Calculated properties

DFT (PBE) gives YGaAlN3 (Cm) (ε_[100] = -1.5%, uniaxial) a theoretical smallest direct gap of 2.607 eV.

DFT (LDA) gives ZrSiC2 (R3m) (remark: doubtful) a mean electronic relative permittivity of 14.84 and a long-wavelength refractive index (mean over directions) of 3.853.

PW91 gives AlNbO4 (P2_1/c) a hole mass (harmonic mean over directions) of 1.585 m_e.

DFT (r2SCAN) gives Mn3Fe3Sn2 (P-6m2) (+3% (0001) biaxial strain) (remark: doubtful: the cell may not be fully relaxed) a magnetic moment of 2.30 μB per atom.

DFT (r2SCAN) predicts that VTiSi2 (Cmmm) has a density of 4.735 g/cm³, a mean distance to the nearest neighbour of 2.514 Å, a lattice constant a of 3.459 Å, a lattice constant b of 4.222 Å, a lattice constant c of 7.443 Å and a mean distance from the V site to its 12 nearest neighbours of 2.661 Å.

DFT (LDA) gives HgTe-II (remark: doubtful: it includes the strain energy of another functional's geometry) a formation energy of -0.09 eV per atom. Experiment gives HgTe (F-43m) a formation enthalpy of -7.6 kcal/mol (298 K).

DFT (PBE) gives YGaAl2O6 (R32) an electron effective mass of 0.36 electron masses.

DFT (PBE) predicts that CrB-type VB (Cmcm) (+0.75% (001) biaxial strain) has a volume of 9.2 Å³ per atom. Experimentally, unstrained VB (Cmcm) has a volume of 9.16 Å³/atom (295 K, diffraction).

rigid-ion Morse (force field) gives γ-Mg2SiO4 (ε_[001] = +1%, uniaxial) a volume of 9.7 Å³ per atom. As measured, unstrained Mg2SiO4 (Fd-3m) has a volume of 9.36 Å³/atom (diffraction).

PET-OMAD-S (machine-learned potential) gives B5P3As2 (R3m) (+1.5% uniaxial strain along [0001]) a volume of 12.5 Å³ per atom.

DFT (r2SCAN) gives fcc Ir (Fm-3m) (at a pressure of 10 GPa) a density of states within about 0.2 eV of the Fermi level of 0.866 states/eV per atom, a mean Fermi velocity of 8.261 10⁵ m/s and a melting point of 2812 K. Experiment gives Ir (fcc, Fm-3m) at ambient pressure a melting point of 2454 °C.

DFT (PBE) predicts that Sr2MnRePb4 (I-4m2) has a volume of 29.4 Å³ per atom.

PET-OMat-S (machine-learned potential) predicts that Nb3W2Mo (P3m1) (ε_[11-20] = +1.6%, uniaxial) has an energy relative to the unstrained cell of 1.984 meV/atom and a uniaxial stress, positive in tension of 2.350 GPa.

DFT (PBE) gives YInN2 (P4/nmm) (+1.5% equibiaxial strain in (001), other strain components zero) a mean distance to the nearest neighbour of 2.304 Å, a shortest distance from N to its first shell of neighbours of 2.241 Å and a longest distance from N to its first shell of neighbours of 2.473 Å.

DFT (PBEsol) predicts that C3Si (P3m1) (+1.2% shear strain between [0001] and [1-100]) (remark: without LO-TO splitting) has a highest zone-center phonon of 1104 cm⁻¹.

PBE0@PBE predicts that rutile SnO2 (P4_2/mnm) (+2% (001) biaxial strain) has a theoretical band gap of 3.34 eV. As measured, unstrained SnO2 (P42/mnm) has a band gap of 3.62 eV (300 K).